Crystal; Case; measured; Functional; Remark; Maximum zone-center phonon frequency (no LO-TO splitting) [1/cm]
ilmenite nickel titanate; under uniaxial strain of +4.5% in the [1-100] direction, other dimensions fixed; unstrained NiTiO3 (R-3): highest zone-centre phonon = 705 cm⁻¹ (powder, Raman spectroscopy); r2SCAN; "not the ground state; without LO-TO splitting"; 663